hexagonal Mo1 Re1 Se4 (space group P-6m2) was studied in rev-vdW-DF2, where its density equals 8.008 g/cm³, its mean distance to the nearest neighbour equals 2.537 Å, its lattice constant a equals 3.318 Å, its lattice constant c equals 13.01 Å and its mean distance from the Se site to its 3 nearest neighbours equals 2.537 Å.
SnI4 (space group P2/c) was studied in PBE+D3(BJ), where its density equals 5.276 g/cm³, its mean distance to the nearest neighbour equals 2.854 Å, its lattice constant a equals 7.039 Å, its lattice constant b equals 8.253 Å, its lattice constant c equals 7.093 Å and its β of the conventional cell equals 106.9 °. Experimentally, SnI4 (cubic, Pa-3) has a density of 4.46 g/cm³.
cubic Co1 Pd1 (space group Pm-3m) was studied in DFT (PBEsol), where its density equals 10.63 g/cm³, its mean distance to the nearest neighbour equals 2.560 Å, its lattice constant a equals 2.956 Å and its shortest distance from Pd to another atom equals 2.560 Å.
Within DFT-LDA, monoclinic B1 In3 N4 (space group Cm) is found to have a density of 6.816 g/cm³, a mean distance to the nearest neighbour of 1.838 Å, a lattice constant a of 11.83 Å, a lattice constant b of 3.319 Å, a lattice constant c of 5.677 Å and a β of the conventional cell of 116.0 °.
rhombohedral ordered ScGa$_{0.5}$Al$_{0.5}$O$_{3}$ (space group R3) was studied in r2SCAN meta-GGA, where its density equals 4.517 g/cm³, its mean distance to the nearest neighbour equals 1.946 Å, its lattice constant a equals 5.106 Å, its lattice constant c equals 13.80 Å and its mean distance from the Ga site to its 6 nearest neighbours equals 2.014 Å.
Within DFT (PBE), orthorhombic ordered Ta$_{0.25}$Nb$_{0.75}$C (space group Cmmm) is found to have a density of 9.364 g/cm³, a mean distance to the nearest neighbour of 2.236 Å, a lattice constant a of 6.337 Å, a lattice constant b of 8.966 Å, a lattice constant c of 3.169 Å and a mean distance from the C site to its 6 nearest neighbours of 2.241 Å.
Within DFT (PBEsol), Ti3SiO8 (space group C2/m) is found to have a density of 4.273 g/cm³, a mean distance to the nearest neighbour of 1.851 Å, a lattice constant a of 8.937 Å, a lattice constant b of 5.782 Å, a lattice constant c of 4.507 Å and a β of the conventional cell of 90.15 °.
Within DFT (PBEsol), Bi2PbSnO6 (space group P4/mmm) is found to have a density of 9.486 g/cm³, a mean distance to the nearest neighbour of 2.229 Å, a lattice constant a of 4.181 Å, a lattice constant c of 8.409 Å and a mean distance from the Bi site to its 12 nearest neighbours of 2.962 Å.
cubic O6 Pb1 Sr2 Ti1 (space group Fm-3m) was studied in r2SCAN meta-GGA, where its density equals 6.482 g/cm³, its mean distance to the nearest neighbour equals 2.150 Å, its lattice constant a equals 8.140 Å and its mean distance from the Ti site to its 6 nearest neighbours equals 1.946 Å.
zinc-blende Sn$_{0.5}$Si$_{0.5}$ (ordered, space group Pmm2, 100% unlike pairs) was studied in DFT (PBE), where its density equals 4.361 g/cm³ and its mean distance to the nearest neighbour equals 2.628 Å.
monoclinic Ag1 Cd2 Ga1 O4 (space group P2/m) was studied in DFT (PBEsol), where its density equals 7.871 g/cm³, its mean distance to the nearest neighbour equals 2.144 Å, its lattice constant a equals 5.635 Å, its lattice constant b equals 3.085 Å, its lattice constant c equals 5.693 Å and its β of the conventional cell equals 96.14 °.
rhombohedral ScAlO$_{3}$ (scandium aluminate) (space group R32) (ordered, space group R3, 29% unlike pairs) was studied in DFT (PBEsol), where its density equals 3.955 g/cm³, its mean distance to the nearest neighbour equals 1.936 Å, its lattice constant a equals 5.046 Å and its lattice constant c equals 27.40 Å. Experiment gives ScAlO3 (perovskite, Pnma) a density of 4.28 g/cm³.
Within DFT-LDA, YScPt2Ga10 (space group Pmmm) is found to have a density of 8.485 g/cm³, a mean distance to the nearest neighbour of 2.614 Å, a lattice constant a of 4.250 Å, a lattice constant b of 6.615 Å, a lattice constant c of 8.502 Å and a mean distance from the Pt site to its 8 nearest neighbours of 2.539 Å.
monoclinic Co1 Pt2 Si4 Ti1 (space group Pm) was studied in DFT (PBE), where its density equals 8.643 g/cm³, its mean distance to the nearest neighbour equals 2.403 Å, its lattice constant a equals 5.455 Å, its lattice constant b equals 3.489 Å, its lattice constant c equals 6.151 Å and its β of the conventional cell equals 90.16 °.
Within DFT (PBEsol), WP (space group P63mc) is found to have a density of 11.27 g/cm³, a mean distance to the nearest neighbour of 2.389 Å, a lattice constant a of 2.995 Å, a lattice constant c of 8.146 Å and a mean distance from the P site to its 4 nearest neighbours of 2.398 Å. In experiments on WP (MnP-type, Pnma), the density is 12.3 g/cm³.
Within DFT (PBEsol), cubic MnS (manganese(II) sulfide) (space group F-43m) (at 2 GPa) is found to have a density of 3.793 g/cm³, a mean distance to the nearest neighbour of 2.313 Å and a shortest distance from Mn to another atom of 2.313 Å. As measured, MnS (sphalerite, F-43m) at ambient pressure has a density of 3.271 g/cm³ (298 K).
Within DFT (PBE), orthorhombic As2 K1 Pt2 Y1 (space group Pmm2) is found to have a density of 8.230 g/cm³, a mean distance to the nearest neighbour of 2.695 Å, a lattice constant a of 4.202 Å, a lattice constant b of 4.305 Å, a lattice constant c of 7.450 Å and a mean distance from the As site to its first shell of neighbours of 2.450 Å.
BiBr3 (space group P-3) was studied in PBE+D3(BJ), where its density equals 4.948 g/cm³, its mean distance to the nearest neighbour equals 2.881 Å, its lattice constant a equals 7.126 Å, its lattice constant c equals 20.55 Å and its mean distance from the Br site to its 2 nearest neighbours equals 2.886 Å. In experiments on BiBr3 (P21/c), the density is 5.604 g/cm³ (specific gravity of crystals).
monoclinic Pt2 Se4 Te2 Ti1 (space group C2/m) was studied in DFT (PBEsol), where its density equals 7.843 g/cm³, its mean distance to the nearest neighbour equals 2.557 Å, its lattice constant a equals 6.401 Å, its lattice constant b equals 10.94 Å, its lattice constant c equals 6.309 Å and its β of the conventional cell equals 104.8 °.
rhombohedral Ge2 Si1 Zr1 (space group R3m) was studied in DFT (PBEsol), where its density equals 4.507 g/cm³, its mean distance to the nearest neighbour equals 2.463 Å, its lattice constant a equals 3.952 Å, its lattice constant c equals 21.63 Å and its mean distance from the Zr site to its 4 nearest neighbours equals 2.639 Å.
Within DFT (PBE), B1 lead(II) telluride (+2% uniaxial deformation along [001]) is found to have a density of 7.707 g/cm³, a mean distance to the nearest neighbour of 3.281 Å, a shortest distance from Te to its first shell of neighbours of 3.281 Å, a longest distance from Te to its first shell of neighbours of 3.350 Å and a mean transverse strain of -0.108 %. In experiments on unstrained PbTe (altaite, Fm-3m), the density is 8.15 g/cm³ (298 K).
Within DFT (PBE), Ge2ScGa3S8 (space group C222) is found to have a density of 3.955 g/cm³, a mean distance to the nearest neighbour of 2.468 Å, a lattice constant a of 7.401 Å, a lattice constant b of 10.09 Å, a lattice constant c of 7.371 Å and a mean distance from the Sc site to its 6 nearest neighbours of 2.594 Å.
trigonal Ga1 N3 Y2 (space group P3m1) was studied in DFT (PBEsol), where its density equals 5.119 g/cm³, its mean distance to the nearest neighbour equals 2.096 Å, its lattice constant a equals 3.659 Å, its lattice constant c equals 16.20 Å and its mean distance from the Y site to its 4 nearest neighbours equals 2.221 Å.
Within DFT (PBEsol), TiO2-II (space group Pbcn) is found to have a density of 4.349 g/cm³, a mean distance to the nearest neighbour of 1.871 Å, a lattice constant a of 4.541 Å, a lattice constant b of 5.498 Å, a lattice constant c of 4.886 Å and a mean distance from the Ti site to its 7 nearest neighbours of 2.130 Å. In experiments on it, the density is 4.39 g/cm³ (srilankite) and a = 4.531, b = 5.501, c = 4.906 Å (powder, on the paper's own axes).
Within DFT (PBEsol), OsNi2Si (space group Fm-3m) is found to have a density of 11.94 g/cm³, a mean distance to the nearest neighbour of 2.475 Å, a lattice constant a of 5.716 Å and a mean distance from the Os site to its 8 nearest neighbours of 2.475 Å.
cubic Al1 Co4 Mo1 (space group F-43m) was studied in DFT (PBEsol), where its density equals 8.684 g/cm³, its mean distance to the nearest neighbour equals 2.421 Å, its lattice constant a equals 6.498 Å and its mean distance from the Al site to its 16 nearest neighbours equals 2.723 Å.
Within DFT-LDA, tetragonal Cs1 I5 Pb2 (space group I4/mcm) is found to have a density of 6.604 g/cm³, a mean distance to the nearest neighbour of 3.237 Å, a lattice constant a of 8.804 Å, a lattice constant c of 15.33 Å and a mean distance from the I site to its first shell of neighbours of 3.222 Å.
Within DFT (PBEsol), hexagonal Al1 C2 Cr4 Sn1 (space group P-6m2) is found to have a density of 6.749 g/cm³, a mean distance to the nearest neighbour of 2.153 Å, a lattice constant a of 2.921 Å, a lattice constant c of 12.57 Å and a mean distance from the Sn site to its 12 nearest neighbours of 2.852 Å.
Within rev-vdW-DF2, orthorhombic Al1 B1 P2 (space group Pmm2) is found to have a density of 2.165 g/cm³, a mean distance to the nearest neighbour of 1.972 Å, a lattice constant a of 3.494 Å, a lattice constant b of 6.880 Å, a lattice constant c of 6.364 Å and a mean distance from the P site to its first shell of neighbours of 1.921 Å.
Within DFT (PBE), B2 FeCo (space group Pm-3m) is found to have a density of 8.300 g/cm³, a mean distance to the nearest neighbour of 2.462 Å, a lattice constant a of 2.842 Å and a mean distance from the Fe site to its 8 nearest neighbours of 2.462 Å. In the lab, FeCo (Pm-3m) shows a density of 8.2 g/cm³ (wairauite) and a = 2.856 Å (wairauite).
monoclinic Ge2 O8 Si1 Zr1 (space group C2) was studied in DFT (PBEsol), where its density equals 3.211 g/cm³, its mean distance to the nearest neighbour equals 1.714 Å, its lattice constant a equals 7.405 Å, its lattice constant b equals 7.348 Å, its lattice constant c equals 7.463 Å and its β of the conventional cell equals 90.51 °.
Within r2SCAN meta-GGA, rock-salt InN (space group Fm-3m) is found to have a density of 8.474 g/cm³, a mean distance to the nearest neighbour of 2.328 Å, a lattice constant a of 4.657 Å and a mean distance from the In site to its 6 nearest neighbours of 2.328 Å. As measured, InN (P63mc) has a density of 6.81 g/cm³ (298 K).